Calculated properties

With DFT-PBEsol, we obtain for NiW₇ (Im-3m, cubic) a density of states within about 0.2 eV of the Fermi level of 0.676 states/eV per atom, a shear modulus (Hill average) of 131.4 GPa, a Young's modulus (Hill average) of 345.0 GPa, an elastic constant C11 of 439.2 GPa, an elastic constant C12 of 241.2 GPa and an elastic constant C44 of 158.8 GPa.

Calculations on H₄PbNCl₃ (R3, rhombohedral) with rev-vdW-DF2 yield an elastic constant C33 of 37.60 GPa, an elastic constant C44 of 9.20 GPa, a Poisson's ratio (Hill average) of 0.401, a longitudinal speed of sound in a polycrystal of 3.323 km/s, a transverse speed of sound in a polycrystal of 1.354 km/s and an elastic Debye temperature of 169.9 K.

Calculations on rhombohedral TaBiBa₂O₆ with hybrid DFT (HSE06) yield a calculated smallest direct gap of 3.586 eV. Experimentally, TaBiBa2O6 (R-3) has a band gap of 3.2 eV (film, 40 nm, optical absorption).

Calculations on C30H20 (P-1) (at 1 GPa) with rVV10 (remark: doubtful) yield a mean electron mass of 2.75 electron masses.

Calculations on YZr8 (P6/mmm) (on the lattice of ScZr8) with r2SCAN+SOC yield a calculated band gap of 0.00 eV.

Calculations on Cu₃Au₂YO₆ (C2/m, monoclinic) with DFT-PBEsol yield a volume of 14.7 Å³ per atom.

With PBEsol+DMFT, we obtain for NiSrF₄ (Cmcm, orthorhombic) (on the lattice of SrHgF4) a largest lasting moment of a d shell in the paramagnet of 1.956 μB and a largest instantaneous moment of a d shell of 1.967 μB.

With DFT-PBEsol, we obtain for IrPt₉Mg₂ (P4/mmm, tetragonal) an elastic constant C13 of 190.8 GPa, an elastic constant C33 of 332.7 GPa, an elastic constant C44 of 116.4 GPa, a Poisson's ratio (Hill average) of 0.323, a longitudinal speed of sound in a polycrystal of 4.447 km/s and a transverse speed of sound in a polycrystal of 2.275 km/s.

With DFT-PBEsol, we obtain for Ti6CrSb2 (Amm2) (at 3 GPa) a longest distance from Cr to its first shell of neighbours of 2.421 Å and a change in volume of -2.273 %.

With DFT-PBEsol, we obtain for Ni₅Co₄FeMn₂ (Pmm2, orthorhombic) (+3% biaxial strain in the (001) plane) a net moment of 1.32 μB per atom.

Calculations on PtY₄Te₃ (Cmmm, orthorhombic) with OFR2 yield a density of states within about 0.2 eV of the Fermi level of 0.614 states/eV per atom.

With DFT (r2SCAN), we obtain for aluminum orthoarsenate (C222₁, orthorhombic) a transverse speed of sound in a polycrystal of 2.873 km/s and an elastic Debye temperature of 373.5 K.

Calculations on Sn2BiScSe2S3 (Cm) (+2.4% biaxial strain in the (001) plane) with PET-OMat-S (machine-learned potential) yield an energy relative to the unstrained cell of 8.160 meV/atom and a mean in-plane stress, positive in tension of 1.887 GPa.

With LAK, we obtain for PtCo₇ (Fmm2, orthorhombic) (on the lattice of Ru7Pt) a net moment of 1.74 μB per atom.

With DFT (r2SCAN), we obtain for Ni₂Ir₂GeSi (P4mm, tetragonal) an energy of formation of -0.31 eV per atom.

With DFT (r2SCAN), we obtain for Mg₆FeGe₂ (P-62m, hexagonal) (-1.5% biaxial strain in the (11-20) plane) a lattice constant a of 7.780 Å, a lattice constant c of 3.105 Å, a density of 3.498 g/cm³, a mean distance to the nearest neighbour of 2.779 Å, a shortest distance from Mg to its first shell of neighbours of 2.689 Å and a longest distance from Mg to its first shell of neighbours of 3.158 Å.

With DFT (LDA), we obtain for thiourea (CH4N2S) (Pnma) (+2.4% uniaxial strain along [001], other dimensions held) a calculated band gap of 3.33 eV.

With QSGW, we obtain for CrAlF6 (R-3) a calculated band gap of 10.67 eV.

With optPBE-vdW, we obtain for Hf2CoNiSi2Ge2 (Pm) (Pm order with 50% unlike pairs) a calculated band gap of 0.00 eV.

With MACE-MPA-0+D3(BJ) (machine-learned potential), we obtain for Be₂Pb₂S₃Se (R3m, rhombohedral) (remark: doubtful: it relaxed to a cell whose proportions differ from the given one's by over 8%) a shear modulus (Hill average) of 11.52 GPa, a Young's modulus (Hill average) of 31.05 GPa, an elastic constant C11 of 83.53 GPa, an elastic constant C12 of 42.75 GPa, an elastic constant C13 of 10.77 GPa and an elastic constant C33 of 42.07 GPa.

Calculations on triuranium silicide (Pm-3m, cubic) with PBEsol+SOC yield a density of states within about 0.2 eV of the Fermi level of 2.094 states/eV per atom and a mean Fermi velocity of 1.545 10⁵ m/s.

With rev-vdW-DF2, we obtain for Sn₃MnO₈ (R-3m, rhombohedral) a volume of 12.4 Å³ per atom.

With r2SCAN+D3(BJ), we obtain for Pt₂TaSe₃Te₃ (Cm, monoclinic) (at 4 GPa) a lattice constant a of 18.83 Å, a lattice constant b of 3.731 Å, a lattice constant c of 5.797 Å, a density of 9.714 g/cm³, a mean distance to the nearest neighbour of 2.554 Å and a shortest distance from Ta to its first shell of neighbours of 2.450 Å.

Calculations on GaScY₆N₈ (P2/m, monoclinic) with PET-OMAD-S (machine-learned potential) yield a volume of 13.3 Å³ per atom.